DFT-r2SCAN gives Li substituting for Al in fluorite-type PtAl2 (Fm-3m) (1 in 16) an a of 5.904 Å, a mean dopant-site bond length (CN = 4) of 2.626 Å and a lattice volume change on a per-atom basis of -0.022 %.

DFT-r2SCAN gives Co3NiAs3S5 (R3, rhombohedral) an a of 7.853 Å and a lattice constant c of 9.692 Å.

DFT-r2SCAN predicts that In substituting for Mg in MgLaNi2As2 (C2/m) (1 in 4) has an a of 7.147 Å, a b-axis length of 4.124 Å, a lattice constant c of 7.156 Å, a mean dopant-site bond length (CN = 12) of 2.789 Å and a lattice volume change on a per-atom basis of 1.498 %.

HSE06+D3 predicts that Hf3Zr2SSe9 (Cm) has an a of 32.37 Å, a b-axis length of 3.743 Å, a lattice constant c of 6.299 Å, a ρ of 6.358 g/cm^3, an average nearest-neighbor distance ⟨d_NN⟩ of 2.638 Å and a β (conventional cell) of 90.10 °.

DFT-r2SCAN predicts that Y3Ge4 (Cmcm, orthorhombic) has an a of 4.073 Å, a b-axis length of 10.67 Å, a lattice constant c of 14.26 Å, a ρ of 5.974 g/cm^3, an average nearest-neighbor distance ⟨d_NN⟩ of 2.784 Å and an average distance d_avg from Ge to the 8 nearest atoms of 2.929 Å.

DFT-r2SCAN gives Mo substituting for W (Mo_W) in BaWO4 (C2/c, monoclinic) (1 out of 4) an a of 7.983 Å, a b-axis length of 12.68 Å, a lattice constant c of 5.645 Å, a mean dopant-site bond length (CN = 4) of 1.777 Å and a lattice volume change on a per-atom basis of -0.126 %.

DFT-r2SCAN predicts that O substituting for P (next to 3 Ca and 4 Zn) in Ca2Zn2P3 (P-1) (1 in 12) has an a of 4.021 Å, a b-axis length of 7.802 Å, a lattice constant c of 9.396 Å, a mean dopant-site bond length (CN = 7) of 2.691 Å and a lattice volume change on a per-atom basis of -0.668 %.

DFT-r2SCAN gives Al substituting for Ge (Al_Ge) (site 2 of 2) in Mg3In2Ge3N8 (P-4, tetragonal) (1 out of 6) an a of 4.700 Å, a lattice constant c of 9.183 Å, a mean dopant-site bond length (CN = 4) of 1.899 Å and a lattice volume change on a per-atom basis of -0.027 %.

DFT-r2SCAN predicts that P substituting for O (P_O) (next to 1 In and 2 Ta) in wolframite InTaO4 (12.5% P doping) has an a of 5.068 Å, a b-axis length of 5.895 Å, a lattice constant c of 5.549 Å, a mean dopant-site bond length (CN = 3) of 2.526 Å and a lattice volume change on a per-atom basis of 12.73 %.

DFT-r2SCAN gives In substituting for Au in AuAg3 (I4/mmm) (1 in 8) an a of 4.117 Å, a lattice constant c of 8.245 Å, a mean dopant-site bond length (CN = 12) of 2.934 Å and a lattice volume change on a per-atom basis of 0.763 %.

DFT-r2SCAN predicts that Co substituting for Ni (Co_Ni) in RuPt2NiAl4 (I4/mmm, tetragonal) (1 out of 4) has an a of 5.774 Å, a lattice constant c of 6.445 Å, a mean dopant-site bond length (CN = 14) of 2.759 Å and a lattice volume change on a per-atom basis of -0.272 %.

DFT-HSE06 predicts that CaMg2AsSb (P3m1, trigonal) has an a of 4.509 Å, a lattice constant c of 7.346 Å, a ρ of 3.663 g/cm^3, an average nearest-neighbor distance ⟨d_NN⟩ of 2.812 Å and a minimum atomic pair distance r_min of 2.706 Å.

DFT-r2SCAN predicts that Sb substituting for Ge (Sb_Ge) in Sc4Ge2O (I4/mmm, tetragonal) (1 out of 10) has an a of 4.152 Å, a lattice constant c of 14.86 Å, a mean dopant-site bond length (CN = 9) of 3.039 Å and a lattice volume change on a per-atom basis of 1.110 %.

DFT-r2SCAN predicts that Ga4AlAsSb4 (Cm, monoclinic) has an a of 14.17 Å, a b-axis length of 4.286 Å and a lattice constant c of 10.47 Å.

r2SCAN+D3(BJ) predicts that SbTe (P-3m1, trigonal) has an a of 4.297 Å and a lattice constant c of 24.18 Å. In the lab, it shows a = 4.26, c = 23.9 Å (BiSe type).

DFT-r2SCAN predicts that BaGe3 (I4/mmm) has an a of 7.791 Å, a lattice constant c of 12.92 Å, a ρ of 6.017 g/cm^3, an average nearest-neighbor distance ⟨d_NN⟩ of 2.755 Å and an average distance d_avg from Ge to the 5 nearest atoms of 2.746 Å. As measured, BaGe3 (I4/mmm) has a = 7.824, c = 12.784 Å (X-ray powder diffraction).